Calculated properties

| Formula | Space group | System | Functional | Result | expt. |
|---|---|---|---|---|---|
| Hf2O3Te | P21/c | - | r²SCAN+rVV10 | formation energy -3.08 eV/atom | - |
| nickel iodate | Pa3̄ | - | r²SCAN+U | formation energy -0.60 eV/atom | Ni(IO3)2 (phase not stated): formation enthalpy = -116.9 kcal/mol (298 K) |
| FeV₂N₃(0001) slab | P6̄m2 | - | r2SCAN meta-GGA | electron work function 5.91 eV | - |
| NaSr₂Mg₂O₂F₅ | I4/mmm | - | r²SCAN+rVV10 | magnetic moment 0.00 μ_B/atom | - |
| NH₄Cd₂ClF₄ | Pnma | - | r2SCAN meta-GGA | formation energy -1.57 eV/atom | - |
| LiCa₇V₄O₁₂ | P3m1 | - | HSE06 hybrid DFT | atomic volume 12.0 A^3/atom | - |
| Mg₂Zr | P3̄m1 | interstitial hydrogen atom | r2SCAN meta-GGA | total magnetic moment of the cell with one extra H atom relative to the pristine cell 0.00 Bohr magnetons | - |
| BaSrTa₂O₇ | Immm | - | the study of doping limits (r²SCAN, against HSE06's band edges) | p-type pinning level E_pin − E_VBM 1.18 eV; depth of the n-type pinning level below the bottom of the conduction band -1.07 eV | - |
| NaLiCa2Lu2Si2O8F4 | P21 | - | an estimate of Ce³⁺'s light (PBEsol ΔSCF and a learned potential's force constants, scaled to measurement) | estimated Ce³⁺ 5d–4f photoluminescence (PL) energy 3.51 eV | - |
| ScHf₄O₉(OH) | Pca2₁ | - | HSE06 hybrid DFT | calculated energy gap 5.59 eV | - |
| K₃TlNbO₃F₃ | P4mm | - | r²SCAN+rVV10 | magnetic moment 0.00 μ_B/atom | - |
| TiSi₅O₁₂ | C2 | - | r2SCAN meta-GGA | formation energy -3.04 eV/atom | - |